DFT results

According to r2SCAN meta-GGA, MnThN₂ (space group P4/mmm, no. 123) has a cell volume per atom of 13.1 A^3/atom.

According to PBE+U, Co₂Mn₃F₁₀ (space group C2/m, no. 12) has a cell volume per atom of 13.7 A^3/atom.

At the r2SCAN meta-GGA level, La4Y7Mg7Zn2 (space group P4mm) shows a cell volume per atom of 28.2 A^3/atom.

As measured, InBi (P4/nmm) has a volume of 29.88 Å³/atom (diffraction). According to DFT-LDA, InBi (space group P4/nmm) has a cell volume per atom of 28.5 A^3/atom.

According to r2SCAN meta-GGA, K₃OF (space group R3̄, no. 148) has a cell volume per atom of 22.9 A^3/atom.

As measured, PbI2 (R-3m) has a volume of 41.84 Å³/atom (diffraction). At the GGA-PBE level, PbI₂ (space group Cmcm, no. 63) shows a cell volume per atom of 48.1 A^3/atom.

According to r2SCAN+U, Mg3Ni2F12 (space group R3) has a cell volume per atom of 10.9 A^3/atom.

According to r2SCAN+rVV10, CaIBr (space group Imma, no. 74) has a cell volume per atom of 38.0 A^3/atom.

According to r2SCAN meta-GGA, RhO(OH) (space group Fdd2, no. 43) has a cell volume per atom of 8.2 A^3/atom.

According to r2SCAN meta-GGA, NaAg₄Pb₂O₆ (space group P31m, no. 157) has a cell volume per atom of 15.3 A^3/atom.

At the GGA-PBEsol level, CrFe₂AlB₄ (space group Pmmm, no. 47) shows a cell volume per atom of 8.3 A^3/atom.

At the HSE06 hybrid DFT level, CsRb₂OCl (space group I4/mcm, no. 140) shows a cell volume per atom of 33.1 A^3/atom.